DFT results

GGA-PBE predicts that CsCl-type CaTl in Pm-3m has an atomic volume of 30 Å³/atom. As measured, CaTl (Pm-3m) has a volume of 28.47 Å³/atom (diffraction).
vdW-DF gives AlGa2P2Sb in No. 8 an atomic volume of 25 Å³/atom.
EAM (force field) gives hcp Ag in P63/mmc (+1% uniaxial strain along [1-100]) an atomic volume of 17 Å³/atom. Measurements on unstrained Ag (P63/mmc) find a volume of 17.81 Å³/atom (diffraction).
GFN1-xTB (tight binding) predicts that SnSi3 in Fmm2 (+0.5% biaxial strain in the (001) plane) has an atomic volume of 26 Å³/atom.
DFT-LDA gives B2 AgMg in No. 221 an atomic volume of 17 Å³/atom. When it is measured, the volume is 18.00 Å³/atom (diffraction).
GGA-PBEsol gives AlCu in Pmma an atomic volume of 13 Å³/atom. As measured, AlCu (C2/m) has a volume of 14.03 Å³/atom (diffraction).
GGA-PBEsol predicts that zinc-blende BP in F-43m (-0.75% uniaxial strain along [111]) has an atomic volume of 11 Å³/atom. In experiments on unstrained BP (F-43m), the volume is 11.77 Å³/atom (diffraction).
r2SCAN+D3(BJ) gives SrGaSiH in P3m1 (-1% biaxial strain in the (0001) plane) an atomic volume of 18 Å³/atom. As measured, unstrained SrGaSiH (P3m1) has a volume of 19.00 Å³/atom (diffraction).
GGA-PBEsol predicts that Li (lithium metal) in No. 229 ((001) in-plane biaxial strain of -4.5%) has an atomic volume of 20 Å³/atom. Experiment gives unstrained Li (Im-3m) a volume of 21.63 Å³/atom (293 K, diffraction).
EAM (force field) predicts that CuAl2 (copper dialuminide) in No. 63 has an atomic volume of 15 Å³/atom. As measured, CuAl2 (I4/mcm) has a volume of 14.96 Å³/atom (diffraction).
GGA-PBEsol predicts that Rb4ICl3 in Pm-3m has an atomic volume of 39 Å³/atom.
GGA-PBEsol gives Y2C (diyttrium carbide) in No. 166 ((0001) in-plane biaxial strain of +1.5%) an atomic volume of 23 Å³/atom. In the lab, unstrained Y2C (R-3m) shows a volume of 22.71 Å³/atom (diffraction).
PET-OMAD-S (machine-learned potential) predicts that NiPdSb2Sc2 in No. 115 has an atomic volume of 20 Å³/atom.
r²SCAN gives frankdicksonite (barium fluoride) (at 8 GPa) an atomic volume of 18 Å³/atom. Measurements on BaF2 (Fm-3m) at ambient pressure find a volume of 19.86 Å³/atom (diffraction).
r²SCAN gives HfN3Zr2 in No. 164 an atomic volume of 12 Å³/atom.
GGA-PBEsol gives sphalerite-type cadmium selenide ((111) in-plane biaxial strain of +1.6%) an atomic volume of 29 Å³/atom. In experiments on unstrained CdSe (P63mc), the volume is 28.05 Å³/atom (diffraction).
DFT-LDA gives As2Ga3Sb in No. 119 an atomic volume of 24 Å³/atom.
r²SCAN predicts that BeS2Sn in No. 115 has an atomic volume of 22 Å³/atom.
r²SCAN gives BaS4Sr3 in No. 221 an atomic volume of 29 Å³/atom.
PET-OMat-S (machine-learned potential) predicts that BeHgS2 in No. 160 (under uniaxial strain of +1.2% in the [0001] direction) has an atomic volume of 20 Å³/atom.
MACE-MPA-0 (machine-learned potential) predicts that Mo3N4Nb in No. 187 has an atomic volume of 10 Å³/atom.
GGA-PBEsol predicts that rock-salt zirconium nitride in No. 225 has an atomic volume of 12 Å³/atom. Experiment gives ZrN (Fm-3m) a volume of 11.99 Å³/atom (diffraction).
PBE+D3 predicts that Al4N3P in No. 160 has an atomic volume of 12 Å³/atom.
MACE-MPA-0 (machine-learned potential) gives Nb in Im-3m an atomic volume of 18 Å³/atom. In the lab, it shows a volume of 17.98 Å³/atom (diffraction).